DFT results

## Rh2O3(II)-type Al2O3, Al-site Te (TeAl), 12.5% Te substitution
HSE06 results
remark: doubtful
largest spin moment on one atom: 0.210 μB

## La6IrO12 [R-3], neutral La interstitial, 38-atom cell
r²SCAN results
remark: doubtful: the run may have ended in a false, metastable or unconverged electronic or spin state
largest spin moment on one atom: 0.891 μB

## triclinic CuZn2P2O8 [P-1]
TASK results
largest spin moment on one atom: 0.682 μB

## monoclinic H4MnO2Cl2 [C2/m]
r2SCAN+D3(BJ) results
remark: not the ground state
largest spin moment on one atom: 4.548 μB

## rhombohedral KScIn2Br6 [R3], neutral vacant Br site (VBr) (site 1 of 2), 30-atom supercell
MS0 results
largest spin moment on one atom: 0.173 μB

## orthorhombic In2CrTeO8 [Cmmm]
r2SCAN+rVV10 results
largest spin moment on one atom: 1.818 μB

## triclinic V2AgO6 [P-1], (100) facet, thickness t = 3.5 Å
HSE06 results
remark: doubtful
largest spin moment on one atom: 0.531 μB

## orthorhombic Ba2MgAs2 [Ibam], As-site C (CAs), on 1 of 12 sublattice sites
r2SCAN+D3(BJ) results
remark: doubtful: differences from other cells or methods may come from unequal k-meshes, smearings or other settings
largest spin moment on one atom: 0.566 μB

## tetragonal SmOBr [P4/nmm]
HSE03 results
largest spin moment on one atom: 4.884 μB

## cubic Sr2AlNbO6 [Fm-3m], Nb-site Ga (GaNb), on 1 of 4 sublattice sites
r²SCAN results
largest spin moment on one atom: 0.194 μB

## TiVO3 [R3c]
TASK results
largest spin moment on one atom: 2.320 μB

## tetragonal Cs2IrCl4Br2 [I4/mmm], (100) facet, thickness t = 7.4 Å
HSE12 results
largest spin moment on one atom: 0.702 μB

## trigonal Mg2NiO3 [P-3m1], (11-20) facet, thickness t = 8.9 Å
HSE06 results
largest spin moment on one atom: 1.729 μB

## tetragonal Mg2MnCoNi4N2 [I4/mmm]
LDA results
remark: not the ground state; doubtful: differences from other cells or methods may come from unequal k-meshes, smearings or other settings
largest spin moment on one atom: 2.093 μB

## orthorhombic FeCl4 [Cmmm]
BEEF-vdW results
largest spin moment on one atom: 2.895 μB

## monoclinic Na2MnZrSe4 [P2/m]
BEEF-vdW results
remark: not the ground state
largest spin moment on one atom: 4.322 μB

## CrPO5, 2D form
PBEsol+SOC results
largest spin moment on one atom: 0.987 μB
largest orbital moment on one atom, in size: 0.027 μB

## NaAl11N12 [R3], far pair
r²SCAN results
largest spin moment on one atom: 0.584 μB

## cubic TiVRuSn [F-43m]
HSE06 results
largest spin moment on one atom: 2.658 μB

## tetragonal Mn3N2 [P4/mmm]
HSEsol results
largest spin moment on one atom: 3.816 μB
lab value: Mn3N2 (I4/mmm): ordered moment 3.4 μB (for Mn, 11 K, neutron powder diffraction)

## trigonal CrSCl [P3m1]
HLE17 results
largest spin moment on one atom: 3.429 μB

## monoclinic CoCNO2H5Cl2 [C2/c]
PBEsol+SOC results
largest spin moment on one atom: 2.519 μB
largest orbital moment on one atom, in size: 0.358 μB

## hexagonal AmCl3 [P63/m], (10-10) facet, thickness t = 12.7 Å
PBEsol+SOC results
largest spin moment on one atom: 5.654 μB
largest orbital moment on one atom, in size: 1.848 μB

## monoclinic Cs4RhO4 [C2/m]
HSE06 results
largest spin moment on one atom: 1.534 μB